Cd₂SSe [P3m1], (112̄0) face, 4.2 Å thin film by DFT-PBEsol -> specific surface energy 0.30 J/m^2
SnHfS₃Se, freestanding sheet by DFT-PBEsol -> alloy formation energy referenced to the corresponding Sn₂S₃Se and Hf₂S₃Se sheets 59.53 meV/atom
Ca₂HgCdS₄ [P3m1], arsenic atom occupying a sulfur lattice site (next to 1 Ca and 3 Cd), on 1 of 16 sublattice sites by DFT-PBEsol -> total spin magnetic moment of the cell 1 Bohr magnetons, largest atomic spin magnetic moment 0.379 Bohr magnetons
MoW₂S₅Se [Cm] by DFT-PBE (remark: doubtful: it includes the strain energy of another functional's geometry) -> ΔEf -0.82 eV/atom
WTa₂CN₂ [Amm2] by vdW-DF -> N(E) within ~0.2 eV of EF 0.081 states/eV per atom
Al₁₂MoNbTi₂ [Pmmm], neutral aluminum antisite on the titanium site, 32-atom cell, chemical potentials of the pure elements by PET-OMat-S (machine-learned potential) -> formation enthalpy 2.56 eV
KIn2Ga [F-43m] by TPSS -> largest normal-mode wavenumber at the simulation cell's Brillouin-zone center 168.8 cm^-1
ZnCd₅S₆ [P3m1], selenium atom occupying a sulfur lattice site (site 3 of 6), on 1 of 18 sublattice sites by DFT-r2SCAN -> a 4.104 Å, lattice parameter c 20.23 Å, average distance from the dopant site to its 4 nearest neighbors 2.571 Å, change in average atomic volume 0.749 %
CuPt-ordered InGaSb2 [R3m], neutral Ga-on-Sb antisite (next to 1 Ga and 3 In), 28-atom cell by DFT-HSE06 (remark: doubtful) -> total spin magnetic moment of the cell 0.000 Bohr magnetons
SiGe [Cc] by DFT-PBEsol -> a 11.74 Å, unit-cell parameter b 6.775 Å, lattice parameter c 6.462 Å, interaxial angle β in the conventional cell 90.03 °
B2 CoAl [Pm-3m] by DFT (LDA) -> N(E) within ~0.2 eV of EF 0.389 states/eV per atom, mean Fermi velocity ⟨vF⟩ 3.072 10⁵ m/s
Co₂LaC₂ [I4/mmm] by DFT-PBEsol -> N(E) within ~0.4 eV of EF 0.508 states/eV per atom
STO [R3m], vanadium atom occupying a titanium lattice site, with 25% vanadium by DFT-PBE (remark: doubtful) -> total spin magnetic moment of the cell 0.936 Bohr magnetons
niobium gallium carbide [P6₃/mmc] by MACE-MPA-0 (machine-learned potential) -> ΔEf -0.56 eV/atom
TaNbW12 [Cmmm] by DFT-r2SCAN -> ΔEf -0.03 eV/atom
MoFeGa [I4mm] by DFT (LDA) (remark: doubtful: it includes the strain energy of another functional's geometry) -> ΔEf -0.17 eV/atom
Pb₂SeTe [R3̄m] by HSE06@PBE -> calculated E_gap 0.94 eV [observed: PbSe0.5Te0.5 (alloy, Fm-3m): band gap 0.3 eV (300 K, optical gap)]
MoPtTe₄ [P6̄m2], neutral tellurium vacancy defect (next to 3 Mo), 24-atom host supercell by rev-vdW-DF2 -> N(E) within ~0.4 eV of EF 0.593 states/eV per atom
Pb₂Mg [P6̄m2], bismuth atom occupying a lead lattice site (next to 6 Mg and 6 Pb), on 1 of 16 sublattice sites by DFT-PBEsol (remark: doubtful) -> N(E) within ~0.4 eV of EF 0.436 states/eV per atom
C11b niobium disilicide [I4/mmm], neutral niobium vacancy defect, 27-site supercell, μ_Si at the Si-rich limit by DFT-PBEsol -> formation enthalpy 3.09 eV
ZrGeSi₄N₈ [C2/m] by GFN1-xTB (tight binding) -> bulk modulus B0 218 GPa
TaZr₂HfS₈ [P2], freestanding sheet, 2 monolayers by optB88-vdW -> N(E) within ~0.2 eV of EF 0.337 states/eV per atom
WMoTe4 [Cm], sheet, 3 layers by r2SCAN+D3(BJ) (remark: doubtful) -> E_vac − E_CBM 3.89 eV
Cd4ZnTe5 [R3m], (11-20) surface, 6.8 Å film by DFT-PBEsol -> specific surface energy 0.28 J/m^2